Computed values

| Formula | Symmetry | Case | Functional | Remark | Volume [Å³/atom] | experimental value |
|---|---|---|---|---|---|---|
| SnIrHfLi | F-43m, No. 216 | - | MS2 | - | 16 | - |
| AgKRb₄Te₂H₂ | I4/mmm, No. 139 | - | r2SCAN+rVV10 | - | 31 | - |
| Zn₂Cd₂MgO₅ | R3m, No. 160 | - | LDA | - | 13 | - |
| Bi₂STeI₂ | P3m1, No. 156 | - | optPBE-vdW | - | 37 | - |
| Zr₂N₂O | C2/m, No. 12 | - | r2SCAN+rVV10 | - | 15 | - |
| Zn₂AgCuTi₈ | I4/mmm, No. 139 | - | PET-OMat-S (machine-learned potential) | - | 16 | - |
| Si₃Ge₅ | Pmm2, No. 25 | - | HSE06 | - | 22 | - |
| Zn₄CdSe₄Te | R3m, No. 160 | at 1 GPa | HSE06 | - | 25 | - |
| Cd₃Zn₂SeS₄ | Cm, No. 8 | - | LDA | - | 22 | - |
| Cd2SnSiN4 | I-4 | - | mBEEF | - | 14 | - |
| Sn₃NO₄F₃ | R3, No. 146 | at 2.5 GPa | vdW-DF3-opt2 | - | 16 | - |
| LuKTe₂ | R-3m, No. 166 | - | r²SCAN | - | 34 | - |
| Ni₂PdCoN | P4/mmm, No. 123 | - | GGA-PBEsol | not the ground state | 10 | - |
| AlScN₂ | P4/nmm, No. 129 | at 4.5 GPa | HSE06 | - | 10 | - |
| SnInPdMg | P3m1, No. 156 | - | r2SCAN+SOC | - | 23 | - |
| BaO (barium oxide) | P4₂/mnm, No. 136 | - | HSE06 | - | 27 | - |
| 1T-palladium diselenide | - | at 20 GPa | r²SCAN | - | 17 | PdSe2 (Pbca) at ambient pressure: volume 21.20 Å³/atom (diffraction) |
| Ga₅P₄Sb | R3m, No. 160 | at 1.5 GPa | r²SCAN | - | 21 | - |
| AgK₂Sb | Cmcm, No. 63 | - | PET-OMat-S+D3(BJ) (machine-learned potential) | - | 33 | AgK2Sb (C2221): volume 33.97 Å³/atom (diffraction) |
| Mg2LuAg | F-43m | - | r²SCAN | - | 21 | - |
| In₃Hg₂CdSb₃S₃ | Cm, No. 8 | - | PET-OMAD-S+D3(BJ) (machine-learned potential) | - | 29 | - |
| HgCd₃O₄ | Pm-3m, No. 221 | - | PET-MAD-S 1.6 (machine-learned potential) | - | 13 | - |
| Nb3Ru6InGa2 | Immm | - | r²SCAN | - | 15 | - |
| CaAg2In | Fm-3m | at 3 GPa | rSCAN | - | 21 | - |
| ScNi3B2 | P6/mmm | - | MACE-MPA-0 (machine-learned potential) | - | 10 | - |
| Sr₂O₅I | C2, No. 5 | - | r²SCAN | - | 18 | - |
| Lu2RuP | Amm2 | - | LDA | - | 18 | - |
| rock-salt chromium monocarbide | - | - | mBEEF | - | 9 | - |
| CsRbN3I | P4212 | - | PET-MAD-S 1.6 (machine-learned potential) | - | 29 | - |
| CrTi₃N₄ | Pm-3m, No. 221 | - | GGA-PBEsol | - | 9 | - |
| Os₃V₂ | I4/mmm, No. 139 | - | PET-OMat-S (machine-learned potential) | - | 14 | - |
| In₆CdSr₃O₁₂Te | R3m, No. 160 | - | GGA-PBEsol | - | 22 | - |